Computed values

VTlBr6 (C2/m, monoclinic) was studied in rev-vdW-DF2, where its calculated minimum direct energy gap equals 0.281 eV. Within DFT-PBEsol, SnHgCuAuS4 (I-4, tetragonal) is found to have a formation energy of -0.23 eV atom⁻¹. LiZnPO4 (I-4) was studied in DFT-PBEsol, where its c13 equals 58.23 GPa, its c33 equals 92.66 GPa, its c44 equals 40.71 GPa, its Poisson's ratio (Voigt–Reuss–Hill average) equals 0.311, its longitudinal wave velocity of the polycrystalline aggregate equals 5.553 km s⁻¹ and its shear sound speed (polycrystalline) equals 2.910 km s⁻¹. Au5Ti (Cmmm, orthorhombic) (under 20 GPa) was studied in CHGNet 0.3.0 (machine-learned potential) (remark: without LO-TO splitting), where its highest-frequency Γ mode without LO–TO splitting equals 186 1/cm. Within PBEsol+U, ordered Mg0.4Zn0.6O (Imm2, orthorhombic) is found to have a cell volume per atom of 11.1 Å³ per atom. BeBaAsH (P3m1, trigonal) was studied in hybrid DFT (HSE06), where its cell volume per atom equals 18.3 Å³ per atom. Within DFT (LDA), Ga2BNP2 (Cm, monoclinic) is found to have a calculated minimum direct energy gap of 0.616 eV. B2 rhodium aluminide was studied in PBEsol+DMFT, where its largest paramagnetic-state d-shell local moment at long times equals 0.032 Bohr magnetons, its largest instantaneous d-shell magnetic moment equals 1.120 Bohr magnetons and its quasiparticle mass enhancement equals 1.072. IrCo2AlGa2 (I4mm) was studied in DFT (LDA) (remark: doubtful: it includes the strain energy of another functional's geometry), where its formation energy equals -0.51 eV atom⁻¹. AlB4N5 (I-4m2, tetragonal) (-2% [110] uniaxial strain) was studied in DFT (r2SCAN), where its length of lattice vector a equals 2.628 angstrom, its c equals 19.23 angstrom, its ρ equals 3.509 g/cc, its mean distance to the closest neighbouring atom equals 1.608 angstrom, its distance from nitrogen to the closest atom in its first coordination shell equals 1.584 angstrom and its largest N–ligand distance in the first coordination shell equals 1.593 angstrom. W4VZr (F-43m, cubic) was studied in DFT (r2SCAN), where its cell volume per atom equals 17.5 Å³ per atom. Sn5SSe3Te (R3m, rhombohedral) (+0.75% [0001] uniaxial strain) was studied in HISS, where its calculated electronic band gap equals 0.35 eV. Within DFT (LDA), titanium nitride (Pm-3m, cubic) is found to have a total magnetic moment per atom of 0.00 Bohr magnetons per atom. Within DFT (r2SCAN), AuCa2 (I4/mmm, tetragonal) (same cell size and shape as Ca2Rh) is found to have a mean distance to the closest neighbouring atom of 3.033 angstrom and an average of the 8 shortest interatomic distances from the Au site of 3.033 angstrom. Within LAK, Al2In2AsP3 (P3m1, trigonal) is found to have a cell volume per atom of 24.3 Å³ per atom. Within vdW-DF3-opt2, ordered P2Se0.5S0.5 (P-1, triclinic) is found to have a formation energy of -0.06 eV atom⁻¹. hexagonal tungsten carbide (+2.4% [0001] uniaxial strain) was studied in hybrid DFT (HSE06), where its average DOS within approximately ±0.2 eV of the Fermi level equals 0.075 states/eV per atom, its strain-induced change in total energy equals 17.72 meV/atom and its uniaxial tensile stress (negative in compression) equals 22.82 GPa. In6TiHfSc4 (I4/mmm, tetragonal) (+0.75% isotropic strain within the (001) plane) was studied in DFT (r2SCAN) (remark: doubtful: two programs disagree under PBEsol), where its average DOS within approximately ±0.4 eV of the Fermi level equals 0.583 states/eV per atom. Within hybrid DFT (HSE06), Sn2GeSi9 (P3m1, trigonal) is found to have a formation energy of 0.12 eV atom⁻¹. W3Al (P4/mmm, tetragonal) was studied in HISS, where its frequency of the lowest Γ-point optical mode (negative values denote imaginary frequencies) equals 96.34 1/cm. Within DFT-PBEsol, CuAu-I-type NiMn (remark: doubtful: it relaxed to a cell whose proportions differ from the given one's by over 8%) is found to have a cell volume per atom of 11.0 Å³ per atom. In the lab, NiMn (P4/mmm) shows a volume of 11.89 Å³/atom (diffraction). Within hybrid DFT (HSE06), ordered CrSn1.5Ge0.5 (Amm2, orthorhombic) is found to have a G_H of 76.99 GPa, a polycrystalline Young's modulus (Hill) of 191.0 GPa, a Γ-point frequency of the computational cell's topmost phonon branch of 282.1 1/cm, a mixing energy relative to CrSn2 and CrGe2 in the I4/mmm structure of 50.00 meV/atom, a Poisson's ratio (Voigt–Reuss–Hill average) of 0.240 and a longitudinal wave velocity of the polycrystalline aggregate of 5.112 km s⁻¹. Mg2Cs2PAs (P4mm, tetragonal) was studied in PET-OMAD-S (machine-learned potential), where its bulk elastic modulus equals 22 GPa. TiSi (P4/mmm) was studied in DFT-PBEsol, where its average DOS within approximately ±0.2 eV of the Fermi level equals 0.498 states/eV per atom, its average electron speed at the Fermi level equals 5.005 10⁵ m/s, its direction-averaged Drude plasma frequency equals 5.808 eV, its ħω_p,ab equals 5.619 eV, its Drude ħω_p (c-axis component) equals 6.168 eV and its orientationally averaged ρλ figure of merit equals 9.439 10⁻¹⁶ Ω m². In5BAs2Sb4 (P3m1, trigonal) was studied in DFT (r2SCAN) (remark: without LO-TO splitting), where its highest-frequency Γ mode without LO–TO splitting equals 588 1/cm. Within MACE-MPA-0 (machine-learned potential), GeGa2O4 (Ama2, orthorhombic) is found to have a bulk elastic modulus of 45 GPa. Within hybrid DFT (HSE06), Mn2Cd3SeTe4 (I-4m2, tetragonal) (remark: not the ground state) is found to have a max. atomic spin moment m_s of 4.534 Bohr magnetons. Within r²SCAN+rVV10+SOC, MoTi (Amm2, orthorhombic) is found to have an average DOS within approximately ±0.2 eV of the Fermi level of 1.012 states/eV per atom. Within DFT-PBEsol, Mo2RhAl9 (P312) is found to have an average DOS within approximately ±0.4 eV of the Fermi level of 0.352 states/eV per atom, a G_H of 78.28 GPa, a polycrystalline Young's modulus (Hill) of 198.1 GPa, a c11 of 228.7 GPa, a c12 of 99.49 GPa and a c13 of 86.80 GPa. Nb6CN5 (Amm2) was studied in DFT-PBEsol, where its Debye temperature (elastic) equals 701.9 K. Within PET-MAD-S 1.6 (machine-learned potential), MgTaPt2 (P4/mmm) is found to have a frequency of the lowest Γ-point optical mode (negative values denote imaginary frequencies) of 83.90 1/cm. AlCu2Au (Pmmm, orthorhombic) was studied in r²SCAN+rVV10, where its average DOS within approximately ±0.2 eV of the Fermi level equals 0.299 states/eV per atom and its average electron speed at the Fermi level equals 9.735 10⁵ m/s.